DFT results

1. HfWN2 in P-3m1, no. 164: SevenNet-l3i5 (machine-learned potential) elastic stiffness coefficient c44 76.15 GPa, Poisson's ratio (Voigt–Reuss–Hill average) 0.363, polycrystalline longitudinal elastic wave velocity v_l 5.628 km/s, polycrystalline transverse sound velocity 2.613 km/s, Θ_D (elastic) 390.6 K
2. Cs2AgBiBr6 double perovskite, under uniaxial strain of -2.25% in the [111] direction: PET-MAD-S 1.6 (machine-learned potential) energy difference ΔE with respect to the unstrained lattice 1.323 meV atom⁻¹, uniaxial stress (tension positive) -0.512 GPa
3. HfSnSe4, 2D form, in-plane ε_xx = ε_yy = -1%: CHGNet 0.3.0 (machine-learned potential) energy difference ΔE with respect to the unstrained lattice 0.649 meV atom⁻¹, mean in-plane 2D stress (positive = tensile) -0.274 N/m
4. YSc2In2N5 in Immm, no. 71, +1.6% (001) biaxial strain: DFT (PBE) longest N bond length in the first coordination shell 2.414 Å, lattice strain Δd/d_0 of the (001) planes -0.812 %
5. cubic YSn3: r2SCAN meta-GGA volume 26 Å³ per atom
6. ZrTiSeS3O2, 2D form, in-plane ε_xx = ε_yy = +4%: HSE06 hybrid DFT calculated E_gap 2.0 eV
7. ordered In0.5Ga0.5Se, 2D form: DFT (PBE) (remark: doubtful) E_vac − E_CBM 4.4 eV
8. Cu2CoSnSe4 in Fmm2, no. 42, at p = 1.5 GPa: DFT (PBEsol) mean density of states in a window of roughly ±0.4 eV centred on E_F 0.491 states/eV per atom, largest local magnetic moment (spin contribution) 1.740 μ_B
9. CoNi3Si8 in Cmmm, no. 65, +4.5% [010] uniaxial strain, lateral dimensions fixed: DFT (PBEsol) calculated E_gap 0.0 eV
10. CdHgSe2 in R3m, -3% biaxial strain in the (0001) plane: Stillinger-Weber (force field) energy difference ΔE with respect to the unstrained lattice 16.43 meV atom⁻¹, average in-plane stress (tensile positive) -3.246 GPa
11. rock-salt CsF in Fm-3m, no. 225: r2SCAN meta-GGA bulk modulus K 26 GPa; vs experiment: bulk modulus 25 GPa (295 K, average of room-temperature measurements in Landolt-Börnstein)
12. B2 CoFe in Pm-3m, no. 221: BLYP volume 12 Å³ per atom; vs experiment: volume 11.66 Å³/atom (diffraction)
13. AgCd in P-6m2: DFT (PBEsol) calculated E_gap 0.0 eV; vs experiment: AgCd (Pm-3m): band gap 0 eV (metallic, no gap)
14. TiSn2Se6, sheet, +3% uniaxial strain along a shortest lattice vector: LAK E_vac − E_CBM 5.6 eV
15. β-Ga2O3 in C2/m, no. 12: r2SCAN meta-GGA calculated E_g (direct) 2.630 eV; vs experiment: smallest direct gap 4.9 eV (β, ARPES)
16. δ-TiH2 in Fm-3m: DFT-LDA softest optical mode frequency at q = 0 (negative if unstable) 1191 cm^-1
17. ScAg2 in I4/mmm, no. 139: MACE-MPA-0 (machine-learned potential) ΔE_f -0.3 eV/atom
18. CoPdNi in P3m1, no. 156, -3% (11-20) biaxial strain: DFT (PBEsol) lattice strain Δd/d_0 of the (11-20) planes 3.016 %
19. ordered CdS0.4Se0.2Te0.4 in R3m, no. 160, under uniaxial strain of -2.25% in the [0001] direction: Stillinger-Weber (force field) (remark: without LO-TO splitting) highest optical phonon frequency at Γ 351 cm^-1
20. In2GaAl3N6 in Cm: HSE06@PBE calculated E_gap 2.8 eV
21. ordered MoS0.25Se0.25Te1.5 in Pm, no. 6, +1% [010] uniaxial strain, lateral dimensions fixed: r2SCAN+D3(BJ) hole effective mass m_h* harmonically averaged over directions 1.276 m_0, energy difference ΔE with respect to the unstrained lattice 0.928 meV atom⁻¹, uniaxial stress (tension positive) 1.399 GPa
22. defect chalcopyrite CdIn2Te4 in I-4: MACE-MPA-0 (machine-learned potential) elastic stiffness coefficient c44 18.56 GPa, Poisson's ratio (Voigt–Reuss–Hill average) 0.282, polycrystalline longitudinal elastic wave velocity v_l 2.773 km/s, polycrystalline transverse sound velocity 1.527 km/s, Θ_D (elastic) 151.9 K
23. 2H-WSSe: HSE06@PBE calculated E_g (direct) 2.282 eV; vs experiment: WSSe (alloy, P63/mmc): optical gap 1.77 eV (1 layer, micro-photoluminescence peak)
24. wurtzite CdS, +3% (0001) biaxial strain, out-of-plane dimension fixed: Stillinger-Weber (force field) (remark: without LO-TO splitting) highest optical phonon frequency at Γ 364 cm^-1; vs experiment: CdS (F-43m): highest zone-centre phonon 246 cm⁻¹ (film, 4.1 nm, 100 K, in situ resonant Raman)
25. ordered CuSe0.5Te0.5 in P-6m2, no. 187: DFT (PBE) mean density of states in a window of roughly ±0.2 eV centred on E_F 0.570 states/eV per atom, average v_F 6.164 10⁵ m/s
26. ordered Sn0.5Ge0.5Se0.75Te0.25 in Pm, no. 6: TASK electron effective mass 0.21 m_0
27. ZB InP: HSE06 hybrid DFT calculated E_gap 1.0 eV; vs experiment: band gap 1.35 eV (300 K)
28. RuNbTe4, 2D form, at the lattice parameters of TaNbTe4: DFT (PBEsol) mean nearest-neighbor separation 2.693 Å, out-of-plane distance between the outermost atoms 3.712 Å, ⟨d⟩ from the Ru site to its 6 NNs 2.679 Å
29. klockmannite CuSe in P63/mmc, at 2.5 GPa: optB88-vdW mean density of states in a window of roughly ±0.4 eV centred on E_F 0.379 states/eV per atom
30. AlCu in P-6m2: PBEsol+D3(BJ)-ATM volume 13 Å³ per atom; vs experiment: AlCu (C2/m): volume 14.03 Å³/atom (diffraction)
31. InScZnO4 in R3m, no. 160, under uniaxial strain of -1% in the [11-20] direction: DFT (PBEsol) hole effective mass m_h* harmonically averaged over directions 1.758 m_0
32. YCu2InO4 in P-3m1, no. 164: DFT (PBEsol) electron effective mass 0.47 m_0